Computed values

According to HSE06 hybrid DFT, V3Ag2 [I4/mmm] (using the Ti3Ag2 cell parameters) has a calculated band gap of 0.00 eV.
According to HSE06 hybrid DFT, V4TiC5 [R-3m] (-1% (0001) biaxial strain) has a volume of 8.8 Å³/atom.
According to PBEsol+SOC, digadolinium carbide [R-3m] (uniaxially strained by -3% along [0001], zero transverse strain) has a density of states within about 0.2 eV of the Fermi level of 0.639 states/eV per atom, a largest spin moment on one atom of 6.950 μB and a largest orbital moment on one atom, in size of 0.006 μB.
At the DFT (PBEsol) level, iron monoboride [Pnma] (ferromagnetically ordered) shows a magnetic moment of 0.55 μB/atom. Measurements on FeB (Pnma) find a saturation moment per atom of 0.549 μB (powder, magnetometry).
At the HSE06 hybrid DFT level, Zr2VAl3 [R-3m] (no spin) (remark: doubtful: it includes the strain energy of another functional's geometry) shows an energy relative to the ferromagnetic start of 292.0 meV per V atom.
According to DFT (PBEsol), layered perovskite Sr2MoO4 [I4/mmm] (uniaxial [001] strain of +2%) has a volume of 14.0 Å³/atom.
At the DFT (PBEsol) level, RhPtCuAl3 [Pmm2] shows a calculated band gap of 0.00 eV.
At the rev-vdW-DF2 level, ordered NbS0.5Se0.5Te [P3m1] shows a volume of 23.7 Å³/atom.
According to HSE06 hybrid DFT, AgSn2InTe4 [P2/m] (remark: doubtful: it includes the strain energy of another functional's geometry) has a formation energy of -0.25 eV/atom.
According to SevenNet-0 (machine-learned potential), B7N5P2 [R3m] has a bulk modulus of 202 GPa.
According to MACE-MPA-0 (machine-learned potential), Mg2Ga2O5 [P6_3/mmc] has an elastic constant C44 of 50.17 GPa, a Poisson's ratio (Hill average) of 0.368, a longitudinal speed of sound in a polycrystal of 6.876 km/s, a transverse speed of sound in a polycrystal of 3.141 km/s and an elastic Debye temperature of 469.8 K.
At the r2SCAN meta-GGA level, AgSn [P4mm] shows a density of 8.556 g/cm³, a mean distance to the nearest neighbour of 2.969 Å, a lattice constant a of 3.341 Å, a lattice constant c of 11.82 Å and a shortest distance from Sn to another atom of 2.986 Å.
At the HSE06 hybrid DFT level, Nb4CuTe8 [F-43m] shows a density of states within about 0.4 eV of the Fermi level of 0.679 states/eV per atom.
According to WC, PbTi2ZrO6 [Fm-3m] (under an applied pressure of 8 GPa) has a spin polarisation near the Fermi level of 41.00 %.
At the rev-vdW-DF2 level, Zr3S4Te2 [P-3m1] shows a formation energy of -1.43 eV/atom.
According to HSE06 hybrid DFT, SrInAs [P-6m2] has a calculated band gap of 0.00 eV.